CoIr2Nb [Amm2] / DFT-r2SCAN / formation energy per atom -0.44 eV atom⁻¹
Zn4Li3Mn [P4/mmm] / TPSS / density of electronic states g(E) within roughly 0.2 eV on either side of the Fermi level 0.360 states/eV per atom / spin polarisation in the vicinity of the Fermi level -18.09 % / largest local spin magnetic moment μ_spin 2.902 μ_B
rhombohedral GaLaO3 [R-3c], at a pressure of 3 GPa / MS1 / theoretical E_gap 4.13 eV; vs lab value: GaLaO3 (Pnma) at ambient pressure: band gap = 4.4 eV
C12H4Cl4S4 [P21/c], at a pressure of 3 GPa / r2SCAN+D3(BJ)-ATM (remark: doubtful) / electron band mass 7.46 mₑ
AlHg2La [Fm-3m] / DFT-PBEsol (remark: without LO-TO splitting) / top zone-centre optical mode 139 1/cm
Sc6CSb [R-3] / MACE-MPA-0 (machine-learned potential) (remark: doubtful) / V/N 21.4 Å³/atom
Pb4Mg3S7 [R-3m] / PET-MAD-S 1.6 (machine-learned potential) / V/N 22.7 Å³/atom
C24H20Si [P-421c], -0.5% biaxial strain in the (110) plane / rVV10 / electron band mass 1.69 mₑ
ordered AgInS1.5Te0.25Se0.25 [P1] / SCAN0 / theoretical Eg (direct) 2.155 eV
Ta2IrGe2 [P4/mbm] / vdW-DF-cx / density of electronic states g(E) within roughly 0.2 eV on either side of the Fermi level 0.799 states/eV per atom
ordered CdBe2Se1.5Te1.5 [P3m1] / CAM-B3LYP / theoretical Eg (direct) 3.937 eV
Bi2SnCd [Fm-3m], at a pressure of 1.5 GPa / DFT-PBEsol / density of electronic states g(E) within roughly 0.2 eV on either side of the Fermi level 0.572 states/eV per atom / mean magnitude of the group velocity on the Fermi surface 8.787 10⁵ m/s